DFT results

Experimentally, the (10-10) surface of GaN (P63mc) has an electron affinity of 4.06 eV ((10-10) face, scanning tunnelling spectroscopy in vacuum). At the DFT-PBEsol level, the wurtzite gallium nitride (101̄0) surface (thickness t = 5.5 Å) shows an electron affinity of 3.9 eV.

When InSe (layered, R3m) is measured, the electron affinity is 4.45 eV (few layers). At the optB88-vdW level, a two-dimensional structure of indium monoselenide in R3m (1 layer thick) shows an electron affinity of 4.8 eV.

At the DFT-PBEsol level, the sodium orthovanadate (1 0 0) surface in I4̄2m (thickness t = 12.5 Å) shows an electron affinity of 2.9 eV.

At the SCAN level, the (010) surface of HfZrO4 in Pc (5.0 Å film) shows an electron affinity of 3.7 eV.

At the DFT-PBEsol level, the calcium diantimonide (1 0 0) surface in Cmcm (thickness t = 4.6 Å) shows an electron affinity of 3.8 eV.

In the lab, Ta2O5 (phase not stated) shows an electron affinity of 3.3 eV. At the LAK level, the tantala (0 1 0) surface in Cmmm (thickness t = 13.1 Å) shows an electron affinity of 4.3 eV.

According to HSE06@PBE, a thin film exposing the (110) face of magnesium oxide (approx. thickness 7 Å, Zn instead of the outermost Mg) has an electron affinity of 4.4 eV.

According to DFT-PBE, the (100) surface of Si3CGe2 in Imm2 (3.6 Å film) has an electron affinity of 4.2 eV.

According to DFT-PBEsol, the GaNO₄ (1 0 0) surface in I4̄ (thickness t = 4.5 Å) has an electron affinity of 4.6 eV.

According to DFT-PBEsol, the In₂GaAs₂Sb (0 1 0) surface in Cm (thickness t = 8.6 Å) has an electron affinity of 3.9 eV.

Measurements on ZrO2 (phase not stated) find an electron affinity of 2.5 eV. At the DFT (LDA) level, the (0 1 0) surface of baddeleyite (zirconium dioxide) (thickness t = 5.2 Å) shows an electron affinity of 2.0 eV.

According to DFT-PBEsol, the SrCaTi₂O₆ (1 0 0) surface in I4̄2m (thickness t = 5.4 Å) has an electron affinity of 2.4 eV.

According to DFT-r2SCAN, the Cu₂GaAlO₄ (101̄0) surface in P3̄m1 (thickness t = 5.0 Å) has an electron affinity of 3.7 eV.

At the HSE06@PBE level, a sheet of BiSbSeTe2 in Pm (1 layer) (remark: doubtful) shows an electron affinity of 4.3 eV.

At the DFT-HSE06 level, a two-dimensional structure of B₂PN shows an electron affinity of 2.8 eV.

According to DFT (LDA), a sheet of In2SeS in R3m (1 layer) (remark: doubtful) has an electron affinity of 4.7 eV.

According to HSE06@PBE, a neutral P-on-Br antisite in a sheet of Ge2PBr (under +2% of biaxial strain in its plane, 32-atom cell) (remark: doubtful) has an electron affinity of 4.6 eV.

At the HSE06@PBE level, the BeZnSe₂ (112̄0) surface in P3m1 (thickness t = 7.7 Å) shows an electron affinity of 3.0 eV.

According to LDA+U, a two-dimensional structure of NiO₈Cl₂ in R3̄ (1 layer thick) has an electron affinity of 5.4 eV.

According to SCAN, the In₂AlP₂As (0 1 0) surface in Cm (thickness t = 8.2 Å) has an electron affinity of 3.8 eV.

According to DFT-PBE, the PtSeTe (112̄0) surface in P3m1 (thickness t = 3.9 Å) has an electron affinity of 3.9 eV.

In the lab, AlN (wurtzite, P63mc) shows an electron affinity of 1.9 eV (298 K). At the DFT-PBEsol level, the (110) surface of AlN in Fm-3m (5.7 Å film) shows an electron affinity of 3.9 eV.

At the PBE0@PBE level, the SnGeO₄ (0 1 0) surface in Cmmm (thickness t = 13.1 Å) shows an electron affinity of 6.0 eV.

At the HSE06@PBE level, the (100) surface of SnSi3 in C2/m (13.2 Å film, hydrogen-capped) shows an electron affinity of 3.5 eV.

According to DFT-PBEsol, the hexagonal barium chloride (101̄0) surface (thickness t = 6.9 Å) has an electron affinity of 2.3 eV.

According to rSCAN, the InGaAlP₃ (112̄0) surface in P3m1 (thickness t = 7.9 Å) has an electron affinity of 4.2 eV.

According to DFT (LDA), the Ba₂Sn (0 1 0) surface in Pnma (thickness t = 11.4 Å) has an electron affinity of 1.2 eV.

According to HSE06@PBE, a thin film exposing the (010) face of BaSnS₂ (approx. thickness 12 Å, Sr instead of the outermost Ba) has an electron affinity of 2.0 eV.

At the DFT-PBE level, substitutional Si in a sheet of carbon (3.12% Si substitution) (remark: doubtful) shows an electron affinity of 4.3 eV.

At the HSE06@PBE level, a two-dimensional structure of WMoO₆ in Pmn2₁ (2-layer) shows an electron affinity of 7.1 eV.

At the r2SCAN+rVV10 level, a two-dimensional structure of BiSbSe₃ in R3m (2-layer) (remark: doubtful) shows an electron affinity of 4.9 eV.

At the PBE+D3 level, the InAlN₂ (112̄0) surface in P3m1 (thickness t = 5.0 Å) shows an electron affinity of 4.4 eV.